Calculated properties

Crystal, Space group, System, Theory, Volume [Å³/atom], experiment
IrRhNi4Al6, I4mm, -, optB88-vdW, 12.7, -
KBiSSe, R3m, R3m order with 33% unlike pairs, hybrid DFT (HSE06), 28.9, -
Bi4Sb2S9, Cm, -, rev-vdW-DF2, 25.5, -
ZnInGaSe3Te, P1, +2.4% uniaxial strain along [100], hybrid DFT (HSE06), 28.2, -
Cs2CaClI3, Immm, -, PET-OMat-S (machine-learned potential), 48.0, -
CoAg, R-3m, spins alternating (11-20) planes, DFT-PBEsol, 13.6, -
Cd4SnTe5, R-3m, -, DFT-PBEsol, 27.7, -
LiBaCa3B3N6, R-3m, -, DFT-PBEsol, 13.2, -
Nb5Ag, Cmmm, -0.8% uniaxial strain along [001], SevenNet-l3i5 (machine-learned potential), 18.2, -
SnGeSe2, R-3m, -, PET-OMAD-S (machine-learned potential), 23.8, -
BaSb3, P2_1/c, at 6 GPa, PET-OMat-S (machine-learned potential), 29.9, -
PbSnO3, R-3, at 10 GPa, DFT-PBEsol, 14.2, PbSnO3 (Fd-3m) at ambient pressure: volume 15.39 Å³/atom (diffraction)
FeCo3Zn4, P4/mmm, -, SevenNet-0 (machine-learned potential), 12.2, -
MnFePtNi, Pmmm, +1.5% biaxial strain in the (001) plane, DFT-PBEsol, 12.4, -
Sn2GeSiO8, I-4, -, MACE-MPA-0 (machine-learned potential), 10.4, -
Nb5W4Mo, P4/mmm, -, r2SCAN+rVV10, 16.7, -
HfZrNbSb, I4/mmm, -, DFT-PBEsol, 20.2, -
RbNbO3, R3m, -, DFT-PBEsol, 13.4, RbNbO3 (P-1): volume 17.27 Å³/atom (diffraction)
wurtzite-derived Zn2PN3, -, +1% biaxial strain in the (001) plane, DFT-PBEsol, 10.5, -
Sc2InGaN4, Ima2, -, hybrid DFT (HSE06), 13.9, -
Ag2HgSnSTe3, Cm, -0.8% biaxial strain in the (010) plane, DFT (r2SCAN), 31.1, -
LuMoN3, Ama2, -, DFT (r2SCAN), 14.1, -
Ti5Ru4Al, P4/mmm, -, DFT (r2SCAN), 14.7, -
AgCuCdSiTe4, I-4, -, DFT (LDA), 28.1, -